We ran PET-OMat-S (machine-learned potential) on the (11-20) surface of ScInS2 [P63/mmc] (5.5 Å film) and found that its surface energy per unit area is 0.56 J/m2.
When Co2Pd2Ni [I4mm, no. 107] is calculated with HSE06, the magnetic moment per atom is 1.09 μ_B/atom.
When S(Se) (3-fold site) in Sb3Se4 [R-3m, no. 166] (substitution level 1/16) is calculated with LDA (remark: doubtful: it includes the strain energy of another functional's geometry), the ΔE_sub is -0.06 eV.
When Pb substituting for Ba in BaOsF6 [R-3m] (1 in 4) is calculated with GGA-PBEsol, the M_tot per cell is 8 μB and the largest on-site spin moment is 1.146 μB.
When a (001)-oriented surface of tin(IV) oxide (SnO2) [Fd-3m, no. 227] (6.7 Å thick layer) is calculated with r²SCAN, the E_vac − E_VBM is 6.52 eV. When SnO2 (rutile, P42/mnm) is measured, the ionisation energy is 8.5 eV.
When Y2RhPd [P4/mmm, no. 123] is calculated with r²SCAN, the lattice parameter along the a axis is 3.444 Å and the unit-cell parameter c is 6.972 Å.
When BiSb3S8 [Cm] is calculated with rev-vdW-DF2, the formation energy per atom is -0.36 eV/atom.
When neutral N(i) in Ta2PdC [R-3m, no. 166] (28-atom simulation cell, with respect to the elemental phases) is calculated with r2SCAN+SOC, the ΔEf is -0.14 eV.
When a (001)-oriented surface of YbAuIn2 [Cmcm, no. 63] (7.5 Å thick layer) is calculated with r²SCAN, the electron work function is 4.06 eV.
When Ca4MoW2SeO16 [P2, no. 3] is calculated with AM05 (remark: doubtful: it includes the strain energy of another functional's geometry), the enthalpy of mixing ΔH_mix from the P2/c end members Ca2MoWO8 and Ca2WSeO8 is -1.045 meV atom⁻¹.
When a (10-10)-oriented surface of Pb2SnS2Se [P-3m1, no. 164] (10.9 Å thick layer) is calculated with r2SCAN+rVV10 (remark: doubtful: it includes the strain energy of another functional's geometry), the surface energy per unit area is 0.45 J/m2.
When a (110)-oriented surface of RuIr2NiAl4 [P4mm, no. 99] (10.5 Å thick layer) is calculated with r²SCAN, the electron work function is 4.95 eV.
We ran GGA-PBEsol on NaLiO2 [Cmcm, no. 63] (remark: doubtful) and found that its hole effective mass (harmonic mean over directions) is 1.843 m0.
When a thin film exposing the (100) face of TiAu (thickness: approx. 14 Å) is calculated with GGA-PBEsol, the lattice parameter along the a axis is 2.866 Å, the b-axis length is 4.924 Å, the avg. NN distance rNN is 2.767 Å and the thickness between the outermost atoms is 11.57 Å.
We ran LDA on Heusler ZrNi2Sn and found that its DOS near EF (about ±0.2 eV) is 0.582 states/eV per atom and its average vF is 3.705 10⁵ m/s.
We ran vdW-DF-cx on a neutral Zn-on-Cd antisite in CdZn2S3 [Imm2] (30-atom cell) and found that its calculated maximum gap around the Fermi energy is 1.583 eV and its calculated HOMO-LUMO energy gap ΔEHL is 1.583 eV.